Simulation summary

Calculations on a neutral vacant phosphorus site (site 2 of 2) in In7P2Sb5 (Cm, #8) (42-atom cell) with vdW-DF-cx yield a theoretical HOMO-LUMO energy gap ΔE_HL of 0.000 eV.
Calculations on a bromine atom occupying a tellurium lattice site in AuCo2Te4 (I4_1/amd, #141) (1 in 16) with PET-MAD-S 1.6 (machine-learned potential) yield a substitution energy of 0.17 eV.
Calculations on Au2Nb (Cmcm, #63) with PET-MAD-S 1.6 (machine-learned potential) (remark: without LO-TO splitting) yield an ω_max(Γ) of 187 cm-1.
With r2SCAN+rVV10, we obtain for a neutral Cl vacancy in a sheet of CuC4N2H4Cl2 (26-atom cell) (remark: doubtful) an E_vac − E_CBM of 3.72 eV.
Calculations on an Al4CoIr2(0001) slab (R-3m, #166) (19.9 Å film) with BEEF-vdW yield a density of states within about 0.2 eV of the Fermi energy of 0.536 states/eV per atom.
With r2SCAN+rVV10, we obtain for a gold atom occupying a platinum lattice site in Nb2PtSi2 (C2/m, #12) (1 in 6) a density of states within about 0.4 eV of the Fermi energy of 0.404 states/eV per atom.
With BLYP, we obtain for Ge5SSe3Te (R3m, #160) an effective mass of electrons of 0.28 m_e.
With GGA-PBEsol, we obtain for a Co3Fe2Pd3(11-20) slab (P3m1, #156) (5.3 Å film) a net magnetic moment μ of 1.49 μB per atom.
With HSE, we obtain for Br substituting for Te (6-fold site) in AgTeO3 (P21/m) (1 in 8) a theoretical HOMO-LUMO energy gap ΔE_HL of 1.499 eV, a total spin magnetic moment of the cell of 1 Bohr magnetons and a max. atomic spin moment m_s of 0.423 Bohr magnetons.
With r²SCAN, we obtain for N8Si3Sn3 (Cc, #9) a calculated density of 4.909 g/cc, an avg. NN distance r_NN of 1.802 Å, a cell parameter a of 8.546 Å, a lattice parameter b of 14.66 Å, a lattice parameter c of 5.971 Å and an angle between the a and c axes of the conventional cell of 91.85 deg.
Calculations on AsCu3Se4 (P-43m, #215) with SevenNet-0 (machine-learned potential) yield an E_form of -0.15 eV atom⁻¹. Experimentally, AsCu3Se4 (I-42m) has a formation enthalpy of -150 kJ/mol (at 298 K, by electromotive force measurements).
Calculations on FeIr4Ru4 (I4/mmm, #139) with HSE (remark: doubtful: it includes the strain energy of another functional's geometry) yield an E_form of 0.00 eV atom⁻¹.
Calculations on a Ce2PbPd2(100) slab (P4/mbm, #127) (7.8 Å film) with GGA-PBEsol yield a surface energy per unit area of 1.41 J/m^2.
With HSE, we obtain for a tungsten atom occupying a molybdenum lattice site (site 2 of 2) in Ir5Mo2Pt (Amm2, #38) (1 in 8) a density of states within about 0.4 eV of the Fermi energy of 0.545 states/eV per atom.
Calculations on an AgInSeTe(010) slab (Cc, #9) (13.3 Å film) with HSE yield an IP of 5.84 eV.
With GGA-PBEsol, we obtain for a neutral vacant calcium site in AsCaFRh (P4/nmm, #129) (32-atom cell, from the pure elements) (remark: doubtful) an E_f of 2.74 eV.
With HSE, we obtain for Ti3VGe4Si4 (C2) a density of states within about 0.4 eV of the Fermi energy of 0.245 states/eV per atom.
Calculations on Pd substituting for Ge in Ni2Ge (P63/mmc) (1 in 12) with SG4 yield a density of states within about 0.4 eV of the Fermi energy of 0.640 states/eV per atom.
With rev-vdW-DF2, we obtain for Ba substituting for Cs (8-fold site) in Cs2Te3 (Cmc21) (8.33% Ba) (remark: doubtful: the cells may differ in a second way, such as a distortion that only some of them made, so their differences needn't come from the stated change) a theoretical largest spacing between adjacent energy levels near the Fermi level of 0.367 eV.
With optB88-vdW, we obtain for NbW2Pt2Si6 (Cm) (remark: doubtful: it includes the strain energy of another functional's geometry) an E_form of -0.17 eV atom⁻¹.
Calculations on CCoFe2Y (P4/mmm, #123) with r²SCAN (remark: doubtful) yield a theoretical energy gap of 0.00 eV.
With GGA-PBEsol, we obtain for a hafnium atom occupying an yttrium lattice site in YVO4 (yttrium vanadate) (Cmcm, #63) (1 in 6) (remark: doubtful: the moment doesn't fit the electron count, so bands are partly filled on this k-mesh) a total spin magnetic moment of the cell of 0.771 Bohr magnetons and a max. atomic spin moment m_s of 0.138 Bohr magnetons.
Calculations on neutral niobium on the platinum site in GeNb6Pt (Pm-3, #200) (32-atom cell) with HSE12s yield a density of states within about 0.4 eV of the Fermi energy of 0.896 states/eV per atom.
Calculations on a gold atom occupying a cobalt lattice site in B2 CoFe (Pm-3m, #221) (1 in 16) with GGA-PBEsol yield a cell parameter a of 2.822 Å, a ⟨d⟩ from the doped site to its 8 NNs of 2.541 Å and a relative change in volume per atom of 2.113 %.
With GGA-PBEsol, we obtain for PbSnTe2 (R3m) (remark: doubtful: the gap is so narrow that the bands may be crossed or inverted) a theoretical energy gap of 0.02 eV.
Calculations on a gallium atom occupying a silicon lattice site (site 5 of 5) in GeSi5Sn4 (C2, #5) (1 in 15) with r²SCAN yield a cell parameter a of 5.915 Å, a lattice parameter b of 29.85 Å, a lattice parameter c of 4.189 Å, a ⟨d⟩ from the doped site to its 4 NNs of 2.546 Å and a relative change in volume per atom of 0.361 %.
With MACE-MPA-0+D3(BJ) (machine-learned potential), we obtain for In3N8Sc5 (P4mm, #99) an arithmetic mean of the Voigt and Reuss shear moduli of 128.5 GPa, an aggregate Young's modulus Y (VRH) of 315.1 GPa, an elastic modulus C11 of 384.8 GPa, an elastic modulus C12 of 83.04 GPa, an elastic modulus C13 of 115.2 GPa and an elastic modulus C33 of 329.7 GPa.
Calculations on a neutral Ga vacancy in VRh2Ga (P4/mmm) (32-atom cell) with r2SCAN+SOC yield a density of states within about 0.4 eV of the Fermi energy of 0.737 states/eV per atom.
Calculations on a freestanding sheet of VOF3 (vanadyl trifluoride) (Cmc2_1, #36) (1 layer) with LDA (remark: doubtful: it includes the strain energy of another functional's geometry) yield an E_form of -2.76 eV atom⁻¹.
With r2SCAN0, we obtain for Sr2CaSe3 (Cmcm) (remark: doubtful: it includes the strain energy of another functional's geometry) an enthalpy of mixing ΔH_mix from the P63/mmc end members CaSe and SrSe of 10.69 meV/atom.
Calculations on a freestanding sheet of ClIPb (P3m1, #156) (3 layers) with MS0 (remark: doubtful) yield an IP of 6.49 eV.
With GGA-PBEsol, we obtain for an oxygen atom occupying a sulfur lattice site in a sheet of Mo2SSe2Te (1 in 6) a theoretical largest spacing between adjacent energy levels near the Fermi level of 1.383 eV and a theoretical HOMO-LUMO energy gap ΔE_HL of 1.383 eV.